Simulation summary

half-Heusler BiPtLa in F-43m / r²SCAN / ΔHf: -1.2 eV/atom
tetragonal PdCs2H4 in I4/mmm / r²SCAN / ΔHf: -0.3 eV/atom
monoclinic HgI2O6 in P21 / r²SCAN / ΔHf: -0.3 eV/atom
orthorhombic CdHg2Li in Cmcm / r²SCAN / ΔHf: -0.2 eV/atom
LuHfRh2 in Fm-3m / r²SCAN / ΔHf: -0.9 eV/atom
cubic Rh4YLi in F-43m / r²SCAN / ΔHf: -0.4 eV/atom
LiLaF4 in I-4 / r²SCAN / ΔHf: -3.9 eV/atom
monoclinic HAsO2 in P21/c / r²SCAN+D4 / ΔHf: -1.2 eV/atom
trigonal Bi2Pb2Sr in P-3m1 / r²SCAN / ΔHf: -0.4 eV/atom
B2 ScPt in Pm-3m / PBEsol / ΔHf: -1.2 eV/atom [experiment: formation enthalpy -209.6 kJ/mol]
trigonal ZrSCl in P3m1 / r²SCAN+rVV10 / ΔHf: -1.8 eV/atom
tetragonal TlICl in I4/mmm / r²SCAN+rVV10 / ΔHf: -0.8 eV/atom